* Al$_4$Ga$_4$OsRu$_3$ (P4mm, No. 99): r2SCAN, harmonic r2SCAN-calculated lowest optical vibrational frequency at Γ (minus sign for imaginary modes) 80 1/cm, frequency of the top phonon branch at Γ at the r2SCAN level, ignoring LO-TO splitting 395 1/cm, min. cell-doubling phonon freq. (r2SCAN, imaginary as negative) 41 1/cm, frequency of the most unstable phonon mode from r2SCAN (negative, or 0 if all modes are stable) 0 1/cm, maximum phonon frequency (r2SCAN) 395 1/cm, average phonon frequency (r2SCAN) 225 1/cm
* NaPd3Hg5 (P6/mmm), element: Na: r2SCAN, harmonic r2SCAN-calculated lowest optical vibrational frequency at Γ (minus sign for imaginary modes) 33 1/cm, frequency of the top phonon branch at Γ at the r2SCAN level, ignoring LO-TO splitting 212 1/cm, min. cell-doubling phonon freq. (r2SCAN, imaginary as negative) 9 1/cm, frequency of the most unstable phonon mode from r2SCAN (negative, or 0 if all modes are stable) 0 1/cm, maximum phonon frequency (r2SCAN) 212 1/cm, average phonon frequency (r2SCAN) 88 1/cm
* TaReP2 (P-6m2): r2SCAN, harmonic r2SCAN-calculated lowest optical vibrational frequency at Γ (minus sign for imaginary modes) 141 1/cm, frequency of the top phonon branch at Γ at the r2SCAN level, ignoring LO-TO splitting 415 1/cm, min. cell-doubling phonon freq. (r2SCAN, imaginary as negative) 91 1/cm, frequency of the most unstable phonon mode from r2SCAN (negative, or 0 if all modes are stable) 0 1/cm, maximum phonon frequency (r2SCAN) 437 1/cm, average phonon frequency (r2SCAN) 249 1/cm
* silicon ditelluride (P2$_1$/c, No. 14): r2SCAN, harmonic r2SCAN-calculated lowest optical vibrational frequency at Γ (minus sign for imaginary modes) 26 1/cm, frequency of the top phonon branch at Γ at the r2SCAN level, ignoring LO-TO splitting 405 1/cm, min. cell-doubling phonon freq. (r2SCAN, imaginary as negative) 16 1/cm, frequency of the most unstable phonon mode from r2SCAN (negative, or 0 if all modes are stable) 0 1/cm, maximum phonon frequency (r2SCAN) 408 1/cm, average phonon frequency (r2SCAN) 169 1/cm
* AuBe$_4$Cu$_9$Si$_4$B$_2$S$_{20}$ (I-4, No. 82), element: Au: r2SCAN, harmonic r2SCAN-calculated lowest optical vibrational frequency at Γ (minus sign for imaginary modes) 29 1/cm, frequency of the top phonon branch at Γ at the r2SCAN level, ignoring LO-TO splitting 629 1/cm, min. cell-doubling phonon freq. (r2SCAN, imaginary as negative) 27 1/cm, frequency of the most unstable phonon mode from r2SCAN (negative, or 0 if all modes are stable) 0 1/cm, maximum phonon frequency (r2SCAN) 636 1/cm, average phonon frequency (r2SCAN) 290 1/cm
* silica (I-42d, No. 122), element: O: r2SCAN, harmonic r2SCAN-calculated lowest optical vibrational frequency at Γ (minus sign for imaginary modes) 142 1/cm, frequency of the top phonon branch at Γ at the r2SCAN level, ignoring LO-TO splitting 1130 1/cm, min. cell-doubling phonon freq. (r2SCAN, imaginary as negative) 37 1/cm, frequency of the most unstable phonon mode from r2SCAN (negative, or 0 if all modes are stable) 0 1/cm, maximum phonon frequency (r2SCAN) 1236 1/cm, average phonon frequency (r2SCAN) 568 1/cm [experiment: SiO2 (rutile (stishovite), P42/mnm): highest zone-centre phonon = 967 cm⁻¹ (Raman scattering)]
* Mg$_2$Y (Fd-3m, No. 227): r2SCAN, harmonic r2SCAN-calculated lowest optical vibrational frequency at Γ (minus sign for imaginary modes) 102 1/cm, frequency of the top phonon branch at Γ at the r2SCAN level, ignoring LO-TO splitting 341 1/cm, min. cell-doubling phonon freq. (r2SCAN, imaginary as negative) 74 1/cm, frequency of the most unstable phonon mode from r2SCAN (negative, or 0 if all modes are stable) 0 1/cm, maximum phonon frequency (r2SCAN) 341 1/cm, average phonon frequency (r2SCAN) 161 1/cm
* Be$_2$CuBS$_4$ (I-42m, No. 121): r2SCAN, harmonic r2SCAN-calculated lowest optical vibrational frequency at Γ (minus sign for imaginary modes) 145 1/cm, frequency of the top phonon branch at Γ at the r2SCAN level, ignoring LO-TO splitting 664 1/cm, min. cell-doubling phonon freq. (r2SCAN, imaginary as negative) 105 1/cm, frequency of the most unstable phonon mode from r2SCAN (negative, or 0 if all modes are stable) 0 1/cm, maximum phonon frequency (r2SCAN) 700 1/cm, average phonon frequency (r2SCAN) 376 1/cm
* TaBO4 (I41/amd): r2SCAN, harmonic r2SCAN-calculated lowest optical vibrational frequency at Γ (minus sign for imaginary modes) 162 1/cm, frequency of the top phonon branch at Γ at the r2SCAN level, ignoring LO-TO splitting 1004 1/cm, min. cell-doubling phonon freq. (r2SCAN, imaginary as negative) 100 1/cm, frequency of the most unstable phonon mode from r2SCAN (negative, or 0 if all modes are stable) 0 1/cm, maximum phonon frequency (r2SCAN) 1165 1/cm, average phonon frequency (r2SCAN) 545 1/cm
* ordered Hg$_{0.5}$Zn$_{0.5}$Te (I-42d, No. 122): r2SCAN+rVV10, harmonic r2SCAN-calculated lowest optical vibrational frequency at Γ (minus sign for imaginary modes) 25 1/cm, frequency of the top phonon branch at Γ at the r2SCAN level, ignoring LO-TO splitting 185 1/cm, min. cell-doubling phonon freq. (r2SCAN, imaginary as negative) 21 1/cm, frequency of the most unstable phonon mode from r2SCAN (negative, or 0 if all modes are stable) 0 1/cm, maximum phonon frequency (r2SCAN) 196 1/cm, average phonon frequency (r2SCAN) 106 1/cm
* 21R-Mn$_5$Ca$_2$Ba$_7$O$_{20}$: harmonic phonons (r2SCAN, with PBEsol+U's Born charges) r2SCAN-calculated lowest optical vibrational frequency at Γ (minus sign for imaginary modes) -28 1/cm, frequency of the top phonon branch at Γ at the r2SCAN level, ignoring LO-TO splitting 887 1/cm, min. cell-doubling phonon freq. (r2SCAN, imaginary as negative) -28 1/cm, frequency of the most unstable phonon mode from r2SCAN (negative, or 0 if all modes are stable) -28 1/cm, maximum phonon frequency (r2SCAN) 905 1/cm
* Ni$_4$TiH (Cmmm, No. 65): r2SCAN, harmonic r2SCAN-calculated lowest optical vibrational frequency at Γ (minus sign for imaginary modes) 45 1/cm, frequency of the top phonon branch at Γ at the r2SCAN level, ignoring LO-TO splitting 882 1/cm, min. cell-doubling phonon freq. (r2SCAN, imaginary as negative) 22 1/cm, frequency of the most unstable phonon mode from r2SCAN (negative, or 0 if all modes are stable) 0 1/cm, maximum phonon frequency (r2SCAN) 989 1/cm, average phonon frequency (r2SCAN) 294 1/cm
* Na$_2$N (Immm, No. 71): r2SCAN+rVV10, harmonic r2SCAN-calculated lowest optical vibrational frequency at Γ (minus sign for imaginary modes) -103 1/cm, frequency of the top phonon branch at Γ at the r2SCAN level, ignoring LO-TO splitting 2155 1/cm, min. cell-doubling phonon freq. (r2SCAN, imaginary as negative) -244 1/cm, largest imaginary phonon frequency from dispersion-corrected r2SCAN (given as negative, 0 if none) -244 1/cm, maximum phonon frequency (r2SCAN) 2155 1/cm
* PdAs2 (Pnnm): r2SCAN, harmonic r2SCAN-calculated lowest optical vibrational frequency at Γ (minus sign for imaginary modes) 102 1/cm, frequency of the top phonon branch at Γ at the r2SCAN level, ignoring LO-TO splitting 254 1/cm, min. cell-doubling phonon freq. (r2SCAN, imaginary as negative) 64 1/cm, frequency of the most unstable phonon mode from r2SCAN (negative, or 0 if all modes are stable) 0 1/cm, maximum phonon frequency (r2SCAN) 266 1/cm, average phonon frequency (r2SCAN) 179 1/cm
* NaGa3N3H (P3m1): r2SCAN, harmonic r2SCAN-calculated lowest optical vibrational frequency at Γ (minus sign for imaginary modes) 29 1/cm, frequency of the top phonon branch at Γ at the r2SCAN level, ignoring LO-TO splitting 1721 1/cm, min. cell-doubling phonon freq. (r2SCAN, imaginary as negative) 16 1/cm, frequency of the most unstable phonon mode from r2SCAN (negative, or 0 if all modes are stable) 0 1/cm, maximum phonon frequency (r2SCAN) 1721 1/cm, average phonon frequency (r2SCAN) 457 1/cm
* AcHO (Pnma): r2SCAN, harmonic r2SCAN-calculated lowest optical vibrational frequency at Γ (minus sign for imaginary modes) 62 1/cm, frequency of the top phonon branch at Γ at the r2SCAN level, ignoring LO-TO splitting 900 1/cm, min. cell-doubling phonon freq. (r2SCAN, imaginary as negative) 44 1/cm, frequency of the most unstable phonon mode from r2SCAN (negative, or 0 if all modes are stable) 0 1/cm, maximum phonon frequency (r2SCAN) 948 1/cm, average phonon frequency (r2SCAN) 386 1/cm
* Ta$_2$BeO$_6$ (P4$_2$/mnm, No. 136): r2SCAN, harmonic r2SCAN-calculated lowest optical vibrational frequency at Γ (minus sign for imaginary modes) -328 1/cm, frequency of the top phonon branch at Γ at the r2SCAN level, ignoring LO-TO splitting 891 1/cm, min. cell-doubling phonon freq. (r2SCAN, imaginary as negative) -327 1/cm, frequency of the most unstable phonon mode from r2SCAN (negative, or 0 if all modes are stable) -328 1/cm, maximum phonon frequency (r2SCAN) 891 1/cm
* AlCa$_2$SbO$_6$ (P2$_1$/c, No. 14): r2SCAN, harmonic r2SCAN-calculated lowest optical vibrational frequency at Γ (minus sign for imaginary modes) 132 1/cm, frequency of the top phonon branch at Γ at the r2SCAN level, ignoring LO-TO splitting 782 1/cm, min. cell-doubling phonon freq. (r2SCAN, imaginary as negative) 97 1/cm, frequency of the most unstable phonon mode from r2SCAN (negative, or 0 if all modes are stable) 0 1/cm, maximum phonon frequency (r2SCAN) 791 1/cm, average phonon frequency (r2SCAN) 378 1/cm
* InCdPS (P3m1, No. 156): r2SCAN, harmonic r2SCAN-calculated lowest optical vibrational frequency at Γ (minus sign for imaginary modes) 48 1/cm, frequency of the top phonon branch at Γ at the r2SCAN level, ignoring LO-TO splitting 317 1/cm, min. cell-doubling phonon freq. (r2SCAN, imaginary as negative) 39 1/cm, frequency of the most unstable phonon mode from r2SCAN (negative, or 0 if all modes are stable) 0 1/cm, maximum phonon frequency (r2SCAN) 352 1/cm, average phonon frequency (r2SCAN) 188 1/cm
* Hf3ZrO8 (P-42m): r2SCAN, harmonic r2SCAN-calculated lowest optical vibrational frequency at Γ (minus sign for imaginary modes) 65 1/cm, frequency of the top phonon branch at Γ at the r2SCAN level, ignoring LO-TO splitting 729 1/cm, min. cell-doubling phonon freq. (r2SCAN, imaginary as negative) 28 1/cm, frequency of the most unstable phonon mode from r2SCAN (negative, or 0 if all modes are stable) 0 1/cm, maximum phonon frequency (r2SCAN) 733 1/cm, average phonon frequency (r2SCAN) 360 1/cm
* Lu4HfGe2O12 (C2/m): r2SCAN, harmonic r2SCAN-calculated lowest optical vibrational frequency at Γ (minus sign for imaginary modes) 103 1/cm, frequency of the top phonon branch at Γ at the r2SCAN level, ignoring LO-TO splitting 738 1/cm, min. cell-doubling phonon freq. (r2SCAN, imaginary as negative) 72 1/cm, frequency of the most unstable phonon mode from r2SCAN (negative, or 0 if all modes are stable) 0 1/cm, maximum phonon frequency (r2SCAN) 749 1/cm, average phonon frequency (r2SCAN) 364 1/cm
* Al$_8$Ir$_{16}$HfSc$_7$ (Fm-3m, No. 225): r2SCAN, harmonic r2SCAN-calculated lowest optical vibrational frequency at Γ (minus sign for imaginary modes) 95 1/cm, frequency of the top phonon branch at Γ at the r2SCAN level, ignoring LO-TO splitting 389 1/cm, min. cell-doubling phonon freq. (r2SCAN, imaginary as negative) 60 1/cm, frequency of the most unstable phonon mode from r2SCAN (negative, or 0 if all modes are stable) 0 1/cm, maximum phonon frequency (r2SCAN) 389 1/cm, average phonon frequency (r2SCAN) 204 1/cm
* magnesium tungstate (Cmmm, No. 65): r2SCAN, harmonic r2SCAN-calculated lowest optical vibrational frequency at Γ (minus sign for imaginary modes) -215 1/cm, frequency of the top phonon branch at Γ at the r2SCAN level, ignoring LO-TO splitting 872 1/cm, min. cell-doubling phonon freq. (r2SCAN, imaginary as negative) -183 1/cm, frequency of the most unstable phonon mode from r2SCAN (negative, or 0 if all modes are stable) -215 1/cm, maximum phonon frequency (r2SCAN) 904 1/cm [experiment: MgWO4 (wolframite, P2/c): highest zone-centre phonon = 916.8 cm⁻¹ (highest Raman-active mode (Ag); infrared modes not listed, Raman spectroscopy)]
* NiRuBe2 (Fm-3m): r2SCAN, harmonic r2SCAN-calculated lowest optical vibrational frequency at Γ (minus sign for imaginary modes) 242 1/cm, frequency of the top phonon branch at Γ at the r2SCAN level, ignoring LO-TO splitting 487 1/cm, min. cell-doubling phonon freq. (r2SCAN, imaginary as negative) 92 1/cm, frequency of the most unstable phonon mode from r2SCAN (negative, or 0 if all modes are stable) 0 1/cm, maximum phonon frequency (r2SCAN) 494 1/cm, average phonon frequency (r2SCAN) 322 1/cm